DFT results

crystal	space group	system	method	remark	result	expt.
rubidium iron chloride (RbFeCl3)	P63/mmc, No. 194	(0001) in-plane biaxial strain of +1%	DFT-LDA	-	average DOS within approximately ±0.2 eV of the Fermi level 1.154 states/eV per atom; degree of spin polarisation around EF -100 %; maximum local spin moment 3.416 μB	unstrained RbFeCl3 (P63/mmc): ordered moment = 2 μB (for Fe, 1.6 K, neutron powder diffraction)
NaAlSi	P4/nmm	-	DFT-LDA	-	average DOS within approximately ±0.2 eV of the Fermi level 0.144 states/eV per atom	-
Mg2CoZnO4	P4mm	on the lattice of Mg2CdZnO4	GGA-PBEsol	-	average DOS within approximately ±0.2 eV of the Fermi level 0.605 states/eV per atom; degree of spin polarisation around EF -98.58 %; maximum local spin moment 2.597 μB	-
intermetallic AgIn2Sn2	I4mm, No. 107	-	GGA-PBEsol	-	average DOS within approximately ±0.2 eV of the Fermi level 0.453 states/eV per atom	-
LiCdH2	P4/mmm	at 5 GPa	vdW-DF-cx	-	average DOS within approximately ±0.2 eV of the Fermi level 0.163 states/eV per atom; mean Fermi speed 9.411 10⁵ m/s	-
scandium niobium selenide (ScNbSe4)	P-6m2, No. 187	-	PBE+D3(BJ)	-	average DOS within approximately ±0.2 eV of the Fermi level 1.023 states/eV per atom	-
intermetallic Mo3Mn3Sn2	Pm, No. 6	-	GGA-PBE	-	average DOS within approximately ±0.2 eV of the Fermi level 0.820 states/eV per atom	-
YZnIn	Imma	+1.5% uniaxial strain along [010]	GGA-PBE	-	average DOS within approximately ±0.2 eV of the Fermi level 0.813 states/eV per atom; strain energy 1.000 meV atom⁻¹; σ_uniaxial (tensile > 0) 1.343 GPa	-
rubidium carbide (RbC8)	P6/mmm, No. 191	(0001) in-plane biaxial strain of -1%	GGA-PBEsol	-	average DOS within approximately ±0.2 eV of the Fermi level 0.235 states/eV per atom; mean in-plane stress (negative in compression) -6.815 GPa	-
yttrium nickel carbide (YNiC2)	Amm2, No. 38	(001) in-plane biaxial strain of -1%	GGA-PBEsol	-	average DOS within approximately ±0.2 eV of the Fermi level 0.338 states/eV per atom; mean Fermi speed 3.423 10⁵ m/s; strain energy 2.294 meV atom⁻¹; mean in-plane stress (negative in compression) -3.003 GPa	-
intermetallic MnFePtNi5	P4/mmm, No. 123	ε_biax = -1.5% in the (100) plane, all other strains zero	GGA-PBEsol	-	average DOS within approximately ±0.2 eV of the Fermi level 0.846 states/eV per atom; degree of spin polarisation around EF -21.66 %; maximum local spin moment 3.094 μB; mean in-plane stress (negative in compression) -7.774 GPa	-
WMoSi4	Cmmm	-	GGA-PBE	doubtful	average DOS within approximately ±0.2 eV of the Fermi level 0.086 states/eV per atom	-
WTiS2Se2	P3m1, No. 156	under 6 GPa pressure	vdW-DF-cx	-	average DOS within approximately ±0.2 eV of the Fermi level 0.312 states/eV per atom	-
Nb2AsP	Imm2	-	r²SCAN	doubtful	average DOS within approximately ±0.2 eV of the Fermi level 0.155 states/eV per atom	-
intermetallic RuCo	Cm, No. 8	-	GGA-PBE	-	average DOS within approximately ±0.2 eV of the Fermi level 1.259 states/eV per atom; degree of spin polarisation around EF -3.61 %; maximum local spin moment 0.839 μB	-
bcc Fe	Im-3m, No. 229	-	r²SCAN	-	average DOS within approximately ±0.2 eV of the Fermi level 0.737 states/eV per atom; mean Fermi speed 4.499 10⁵ m/s; degree of spin polarisation around EF -66.70 %; VRH shear modulus G 68.50 GPa; aggregate Young's modulus Y (VRH) 182.5 GPa; elastic stiffness c11 230.3 GPa	shear modulus = 82 GPa (α bcc), Young's modulus = 210 GPa (welded), C11 = 242 GPa (bcc α)